[PBEsol] Ba2Ta2Se2OF2 (I4/mmm): volume = 18.9 Å³/atom
[HSE06+D3(BJ)] Cu1 O3 Si1 (#51), +3% uniaxial deformation along [010] (remark: not the ground state): lowest optical phonon at the zone centre (negative if imaginary) = 44.34 cm⁻¹
[HSE06+D3] F2 O1 Se1 (#11): lowest optical phonon at the zone centre (negative if imaginary) = 43.93 cm⁻¹
[LDA] B2 FeAl: volume = 11.1 Å³/atom; vs experiment: volume 12.32 Å³/atom (diffraction)
[PBEsol] BaMg2N2 (P-3m1): volume = 15.5 Å³/atom
[SCAN0] O2 Te1 Y2 (#139), +1.6% [100] uniaxial strain, lateral dimensions fixed: calculated band gap = 2.48 eV
[r²SCAN] Si2 Ti1 W1 (#11): lattice constant a = 4.825 Å, lattice constant b = 4.028 Å, lattice constant c = 5.918 Å, density = 8.315 g/cm³, mean distance to the nearest neighbour = 2.518 Å, β of the conventional cell = 91.45 °
[PET-OMAD-S+D3(BJ) (machine-learned potential)] N6 Zn1 (#14), -0.75% uniaxial deformation along [010]: lowest optical phonon at the zone centre (negative if imaginary) = 32.04 cm⁻¹